As measured, TiZn2 (P63/mmc) has a volume of 15.19 Å³/atom (diffraction). At the DFT-r2SCAN level, hexagonal TiZn$_2$ (space group P6/mmm, no. 191) shows a volume of 14.9 Å³/atom.

At the DFT-r2SCAN level, monoclinic Li$_2$Ca$_5$B$_2$N$_6$ (space group P2/m, no. 10) shows an energy of formation of -1.11 eV/atom.